Calculated properties

- rocksalt ytterbium monoxide: LDA volume 13 Å³/atom [measured: volume = 14.35 Å³/atom (diffraction)]
- SiC in P63/mmc, at 4 GPa: GFN1-xTB (tight binding) calculated minimum vertical band gap 0.883 eV [measured: SiC (3C, F-43m) at ambient pressure: smallest direct gap = 6.0 eV (298 K)]
- PbS in Fm-3m, on the lattice of PbSe: mBJ+SOC calculated minimum vertical band gap 0.904 eV [measured: unstrained PbS (rocksalt, Fm-3m): smallest direct gap = 0.41 eV (300 K, direct)]
- cubic Cu2NiIn intermetallic in F-43m: PET-OMat-S (machine-learned potential) E_form 0.0 eV per atom
- hexagonal Ta4Ru2C3N3 in P-62m: SevenNet-l3i5 (machine-learned potential) (remark: without LO-TO splitting) ω_max(Γ) 715 1/cm
- orthorhombic Mg2H2GeO5 in Imm2: PBEsol volume 12 Å³/atom
- rhombohedral PbSiP2 in R3m, at 4 GPa: PET-OMAD-S+D3(BJ) (machine-learned potential) volume 22 Å³/atom
- SiGe in Cm: GW (G0W0@PBE) (remark: doubtful: the step to a band edge, which was taken from another method's bands, may not hold here) calculated energy gap 0.8 eV [measured: Si0.5Ge0.5 (alloy, amorphous): optical gap = 1.45 eV (film, hydrogenated a-Si,Ge:H, about 50 at.% Ge, glow discharge, Tauc plot)]
- rocksalt zirconium mononitride in Fm-3m: AM05 electronic density of states near the Fermi level (within about 0.2 eV) 0.325 states/eV per atom, average Fermi velocity 10.39 10⁵ m/s
- monoclinic cadmium gallium tin oxide (Cd3Ga2SnO8) in Cm, +2% biaxial strain in the (100) plane: PBE volume 14 Å³/atom
- cubic Li2AgPb intermetallic in F-43m: SCAN volume 18 Å³/atom [measured: volume = 18.61 Å³/atom (diffraction)]
- tetragonal magnesium hafnium zirconium oxide (Mg2HfZrO6) in P4/mmm: PBE mass per unit volume 5.010 g/cm3, mean distance to the closest neighbouring atom 2.213 Å, a-axis length 4.095 Å, length of lattice vector c 8.191 Å, mean Mg-site bond distance (CN = 12) 2.896 Å
- Zn4S3Se in P3m1, +1% biaxial strain in the (0001) plane: PBE m_h* (harmonic average over directions) 0.392 mₑ, ΔE vs. the undeformed cell 1.538 meV atom⁻¹, mean in-plane stress σ_∥ (positive = tensile) 1.331 GPa
- ScGaN2 in R-3m, -1% biaxial strain in the (0001) plane: PBEsol (remark: without LO-TO splitting) ω_max(Γ) 652 1/cm
- trigonal TaSnS3Se in P3m1, on the lattice of VSnS3Se: PBEsol electronic density of states near the Fermi level (within about 0.2 eV) 0.345 states/eV per atom
- rhombohedral gallium aluminum nitride (GaAlN2) in R3m, +0.75% uniaxial strain along [11-20]: PBEsol volume 11 Å³/atom